Computed values

## YAl2N3 in No. 36, uniaxial strain ε = -2% along [010]
DFT (PBE) results
electron band mass: 0.61 m_0

## Li2SrNb2O7 in Cmcm, +0.75% biaxial strain in the (001) plane
HSE06@PBE results
calculated lowest direct band-gap energy E_dir: 3.705 eV

## GaAl3As4 in Amm2, +2.4% biaxial strain in the (100) plane
PET-MAD-S 1.6 (machine-learned potential) results
ΔE vs. the undeformed cell: 11.47 meV atom⁻¹
average in-plane stress (tensile positive): 3.276 GPa

## Sn4SiGe3 in Cm, +3% biaxial strain in the (001) plane
DFT (PBEsol) results
distance from Si to its farthest first-shell neighbor: 2.655 Å
out-of-plane strain ε_⊥ for the (001) orientation: -2.303 %

## Cd3MnSe4 in No. 25
r2SCAN+rVV10 results
electron band mass: 0.14 m_0

## NbMoO4 in No. 31
PET-MAD-S 1.6 (machine-learned potential) results
volume per atom: 11.4 Å^3/atom

## hcp Ta in P63/mmc
DFT (PBE) results
D(E) averaged from about 0.2 eV below to about 0.2 eV above E_F: 1.231 states/eV per atom
⟨v_F⟩: 5.167 10⁵ m/s

## rutile-type ZrO2, (100) biaxial strain, ε_∥ = +2.4%, ε_⊥ = 0
DFT (r2SCAN) results
ΔE vs. the undeformed cell: 21.89 meV atom⁻¹
average in-plane stress (tensile positive): 11.18 GPa

## rock-salt LaAs in Fm-3m, +1% uniaxial strain along [111], other dimensions held
PET-OMAD-S (machine-learned potential) results
ΔE vs. the undeformed cell: 0.664 meV atom⁻¹
axial stress under uniaxial loading (tensile positive): 0.750 GPa

## RuV3O8 in Cmmm
DFT (PBEsol) results
remark: doubtful
maximum site-projected spin moment: 0.274 μ_B

## Pb4SeTe3 in R-3m, -2.4% biaxial strain in the (0001) plane
GFN1-xTB (tight binding) results
ΔE vs. the undeformed cell: 8.109 meV atom⁻¹
average in-plane stress (tensile positive): -1.734 GPa

## B3 AgCl, uniaxial strain ε = +1% along [110]
DFT (PBE) results
remark: doubtful
mean clamped-ion dielectric constant: 3.761
direction-averaged n(0): 1.939
experimental value: unstrained AgCl (Fm-3m): electronic permittivity = 3.97; unstrained AgCl (chlorargyrite, Fm-3m): refractive index = 2.07 (at 589 nm, cubic)

## Co6AgNi in No. 187
PET-OMat-S (machine-learned potential) results
formation enthalpy: 0.18 eV per atom

## Cd2AsBr in P3m1
PBE+D3(BJ) results
D(E) averaged from about 0.4 eV below to about 0.4 eV above E_F: 0.309 states/eV per atom

## FePtPdNi in Pmm2, +3.6% biaxial strain in the (001) plane
WC results
D(E) averaged from about 0.4 eV below to about 0.4 eV above E_F: 1.003 states/eV per atom
spin polarisation in the vicinity of the Fermi level: -53.64 %
maximum site-projected spin moment: 3.234 μ_B

## Be2Zn3Se2Te3 in No. 160
PET-OMAD-S (machine-learned potential) results
bulk elastic modulus: 57 GPa

## PdSb in No. 194, input structure: wurtzite (B4)
MACE-MPA-0 (machine-learned potential) results
energy relative to the P63/mmc phase: 239.7 meV atom⁻¹

## Cs2Mn3PbF12 in No. 166
PBE+U results
formation enthalpy: -2.90 eV per atom

## AlScSi2O7 in No. 5
DFT (PBE) results
remark: doubtful: it includes the strain energy of another functional's geometry
formation enthalpy: -2.97 eV per atom

## Ba2YNbO6 in No. 225, -1% isotropic strain within the (111) plane
DFT-LDA results
remark: doubtful: the result may have an error that comes from the set-up or the analysis
electron band mass: 0.64 m_0

## ordered W0.75Mo0.25SSe in No. 187
rev-vdW-DF2 results
calculated energy band gap: 0.81 eV

## La2PtAlSn2 in No. 44
rev-vdW-DF2 results
volume per atom: 27.1 Å^3/atom

## RbClF2 in No. 166
PBEsol+D3 results
volume per atom: 18.9 Å^3/atom

## TaMoS4 in No. 164, -0.8% isotropic strain within the (10-10) plane
DFT-LDA results
calculated energy band gap: 0.00 eV